Compound	Space group	Case	expt.	Method	Remark	Result
AlI4Tl	#14	neutral Al antisite on the Tl site, calculated in a cell of 24 atoms	-	GGA-PBEsol	-	computed largest energy gap near the Fermi level 2.757 eV; computed energy gap between occupied and unoccupied states 2.757 eV
cubic Mg3N2	-	-	band gap 2.8 eV	HSE06 hybrid DFT	-	computed largest energy gap near the Fermi level 2.761 eV; computed energy gap between occupied and unoccupied states 2.761 eV
AlGa3P3Sb	#25	neutral P antisite on the Sb site, calculated in a cell of 32 atoms	-	GGA-PBEsol	-	computed largest energy gap near the Fermi level 0.662 eV; computed energy gap between occupied and unoccupied states 0.662 eV
Al2GeO4	#40	neutral interstitial Ge, calculated in a cell of 42 atoms	-	HSE06 hybrid DFT	-	computed largest energy gap near the Fermi level 2.485 eV; computed energy gap between occupied and unoccupied states 2.485 eV
AsGa2In2P3	#6	neutral P antisite on the As site (next to 1 Ga and 3 In), calculated in a cell of 32 atoms	-	TASK	-	computed largest energy gap near the Fermi level 1.556 eV; computed energy gap between occupied and unoccupied states 1.556 eV
Al2As3In4P3	#156	neutral As antisite on the In site (site 4 of 4), calculated in a cell of 48 atoms	-	DSH	-	computed largest energy gap near the Fermi level 0.697 eV; computed energy gap between occupied and unoccupied states 0.697 eV
kesterite Cu2GeS4Zn	-	-	band gap 2.11 eV (10 K, optical transmission)	r2SCAN+rVV10	-	computed largest energy gap near the Fermi level 1.043 eV; computed energy gap between occupied and unoccupied states 1.043 eV
Bi3Br2NaO4	#38	-	-	r2SCAN+D3(BJ)+SOC	-	computed largest energy gap near the Fermi level 2.234 eV; computed energy gap between occupied and unoccupied states 2.234 eV
α-P3N5	C2/c	C substituting for N (site 2 of 3), 1 in 20	P3N5 (amorphous): optical gap 5.1 eV (film, approximate value)	HSE06 hybrid DFT	-	computed largest energy gap near the Fermi level 2.435 eV; computed energy gap between occupied and unoccupied states 2.167 eV; total magnetic moment per cell 1 μB; maximum site-projected spin moment 0.409 μB
orthorhombic BeN2Si	#33	Ti dopant on a Si site, 1 out of 8	-	HISS	-	computed largest energy gap near the Fermi level 5.944 eV; computed energy gap between occupied and unoccupied states 5.944 eV
AlGaMgO4	#8	Pb dopant on an Al site (6-fold site), 1 out of 8	-	HSE06 hybrid DFT	-	computed largest energy gap near the Fermi level 2.292 eV; computed energy gap between occupied and unoccupied states 0.971 eV; total magnetic moment per cell 1 μB; maximum site-projected spin moment 0.200 μB
Fe-langasite Ba3Fe3O14Si2Ta	-	neutral Ta antisite on the Si site, calculated in a cell of 46 atoms	-	DD-r2SCANH	not the ground state	computed largest energy gap near the Fermi level 3.020 eV; computed energy gap between occupied and unoccupied states 1.236 eV; total magnetic moment per cell 29 μB; maximum site-projected spin moment 4.042 μB
C40 CrSi2	P6222	Be substituting for Si, 1 in 18	undoped CrSi2 (P6222): band gap 0.3 eV (approximate)	HSE06 hybrid DFT	-	computed largest energy gap near the Fermi level 0.325 eV; computed energy gap between occupied and unoccupied states 0.325 eV; total magnetic moment per cell 2 μB; maximum site-projected spin moment 1.092 μB
LaBS3	C2/m	-	LaBS3 (Pna21): band gap 2.9 eV (powder, diffuse reflectance)	r2SCAN meta-GGA	-	computed largest energy gap near the Fermi level 2.286 eV; computed energy gap between occupied and unoccupied states 2.286 eV
Ge2SSn4Te5	#156	-	-	mBEEF	-	computed largest energy gap near the Fermi level 0.382 eV; computed energy gap between occupied and unoccupied states 0.382 eV
Mo3S6Te2W	#156	-	-	r2SCAN+rVV10	-	computed largest energy gap near the Fermi level 0.420 eV; computed energy gap between occupied and unoccupied states 0.420 eV